Calculated properties

2H-WSSe | LAK (remark: doubtful: it includes the strain energy of another functional's geometry) | formation energy -0.65 eV/atom
AgCrSe$_2$ (R3m) | DFT-PBEsol | largest spin moment on one atom 2.925 μB [observed: ordered moment = 2.58 μB (layered R3m, ordered Ag, for Cr, 1.5 K, neutron powder diffraction)]
Cu$_2$AuIn$_2$ (P3m1), (10$\bar{1}$0) plane strained biaxially by +2% | DFT-r2SCAN | density of states within about 0.2 eV of the Fermi level 0.239 states/eV per atom
β-Fe2PO5 (I41/amd), at 5 GPa | DFT-r2SCAN | magnetic moment 0.00 μB/atom
Ni4Si3Ge (Pm), +2% uniaxial strain along [100] | DFT-PBE | energy relative to the unstrained cell 2.580 meV/atom | uniaxial stress, positive in tension 2.917 GPa
Au3Se2 (P-421m) | PET-OMat-S (machine-learned potential) | formation energy 0.12 eV/atom
Ni$_2$CuAl$_3$ (P4mm), +2.4% uniaxial deformation along [001] | LAK | density of states within about 0.2 eV of the Fermi level 0.343 states/eV per atom
TiTaCo6 (P4/mmm), +2% uniaxial strain along [100] | PET-OMat-S (machine-learned potential) | volume 11.8 Å³/atom
HfGeO4 (P-4m2) | PBE+U | lowest optical phonon at the zone centre (negative if imaginary) 34.28 cm⁻¹
4H-Ge, (0001) plane strained biaxially by +3% | Tersoff (force field) | volume 23.8 Å³/atom [observed: unstrained Ge (Fd-3m): volume = 22.64 Å³/atom (298 K, diffraction)]
InAlO$_3$ (P6$_3$/mmc), under biaxial strain of +1.5% in the (0001) plane, other dimensions fixed | HSE06@PBE | computed band gap 3.75 eV
Mg4CdSe5 (R3m) | DFT-PBE | lattice constant a 4.269 Å | lattice constant c 52.22 Å | density 3.654 g/cm³ | mean distance to the nearest neighbour 2.602 Å
1T-HfS2 (P-3m1), +3% biaxial strain in the (0001) plane, other dimensions held | MACE-MPA-0+D3(BJ) (machine-learned potential) | energy relative to the unstrained cell 20.99 meV/atom | mean in-plane stress, positive in tension 4.790 GPa
InScMn2O6 (P-3m1), spins alternating (0001) planes | DFT-PBE | density of states within about 0.2 eV of the Fermi level 0.145 states/eV per atom | largest spin moment on one atom 3.808 μB
Fe$_2$Co$_3$Cu$_3$ (P4mm) | DFT (LDA) | magnetic moment 1.19 μB/atom
rutile-type RuO$_2$, (001) plane strained biaxially by +2.4% | DFT (LDA) | density of states within about 0.2 eV of the Fermi level 0.708 states/eV per atom
MoAg (P4/mmm), (001) plane strained biaxially by +1.2% | AM05 (remark: doubtful) | energy relative to the unstrained cell 5.729 meV/atom
SrMnO3 (Pm-3m) | DFT-PBE (remark: not the ground state; doubtful) | density of states within about 0.2 eV of the Fermi level 0.301 states/eV per atom | spin polarisation near the Fermi level 91.32 %
Na$_2$Bi$_2$SO$_3$ (Imm2), under 1 GPa pressure | DFT-PBE (remark: doubtful) | shortest distance from Bi to its first shell of neighbours 2.247 Å
AlCu (R$\bar{3}$m) | DFT-PBEsol | lowest optical phonon at the zone centre (negative if imaginary) 172.1 cm⁻¹
MgPb (P4/mmm), under biaxial strain of +3.6% in the (001) plane, other dimensions fixed | PBE+D3(BJ) (remark: doubtful) | energy relative to the unstrained cell 17.76 meV/atom
Lu$_2$CH$_2$ (I$\bar{4}$m2) | rev-vdW-DF2 | hole mass (harmonic mean over directions) 0.518 m_e
α-VSO$_5$ (P4/n), spin-restricted | r2SCAN+rVV10 | computed band gap 0.00 eV
MoGeSi (I4mm), (001) plane strained biaxially by -1% | DFT-PBEsol | density of states within about 0.2 eV of the Fermi level 0.138 states/eV per atom | energy relative to the unstrained cell 4.148 meV/atom | mean in-plane stress, positive in tension -4.673 GPa
InBPAs (P222$_1$) | DFT (LDA) | energy relative to the Pm order -3.890 meV/atom
orthorhombic CaCl2 (Pnnm) | HSE06@PBE | computed smallest direct gap 7.200 eV [observed: band gap = 10.5 eV (single crystal, XPS and quantum yield)]
TiPt$_3$SSe$_7$ (Pm), +0.8% uniaxial deformation along [010] | PBE+D3(BJ) (remark: doubtful: it relaxed to a cell whose proportions differ from the given one's by over 8%) | density of states within about 0.4 eV of the Fermi level 0.263 states/eV per atom | energy relative to the unstrained cell 0.450 meV/atom | uniaxial stress, positive in tension 0.936 GPa
MgZn$_2$ (C2/c) | PET-OMAD-S (machine-learned potential) | energy relative to the P63/mmc structure 110.8 meV/atom
L10 AuAg (P4/mmm) | DFT-PBE | volume 17.8 Å³/atom
ordered Mg$_{0.5}$Zn$_{0.5}$O (P$\bar{3}$m1), +1.2% uniaxial deformation along [11$\bar{2}$0] | DFT-PBEsol | volume 9.6 Å³/atom
Zr4PtZn (C2/m), +1% biaxial strain in the (001) plane | DFT-PBEsol | volume 19.8 Å³/atom
Sb$_3$AsSe$_3$ (R3m), -2.4% uniaxial deformation along [1$\bar{1}$00] | PBE+D3(BJ) (remark: doubtful) | hole mass (harmonic mean over directions) 0.683 m_e